Computed values

Compound	Symmetry	Theory	Volume [Å³ per atom]	experimental value
AgCo4NiS8	F-43m, no. 216	r²SCAN	16	-
Cl12Mg3Tl5	P-62m, no. 189	r2SCAN+rVV10	26	-
Cl7Ga2SbTe4	P2_1/c, no. 14	r2SCAN+rVV10	31	volume 30.89 Å³/atom (123 K, diffraction)
Ca2Pt4AlSn3	P-4m2	r²SCAN	21	-
Ca2CoNpO6	P21/c	r2SCAN+U	13	-
Ca5Co3Si4O16	P-1	r2SCAN+U	13	-
AgAuCuZn	F-43m, no. 216	r²SCAN	15	-
Ba3Nb2O9Zn	P-3m1, no. 164	r²SCAN	14	-
BaPtO3	P63cm	r²SCAN	15	-
Au2O16S4Zn	Fdd2, no. 43	r²SCAN	14	-
Ge2PV6	P-62m, no. 189	r²SCAN	14	-
BeN4ReSr2	P2_1/m, no. 11	r²SCAN	15	-
K2Pa2S5	Cmce, no. 64	r2SCAN+rVV10	25	-
CdCsPmSe3	Cmcm, no. 63	r2SCAN+rVV10	32	-
C6H10Cl2N2O	P-1, no. 2	r2SCAN+rVV10	10	volume 10.05 Å³/atom (190 K, diffraction)
SnV3Br8	R-3m	r2SCAN+U+rVV10	28	-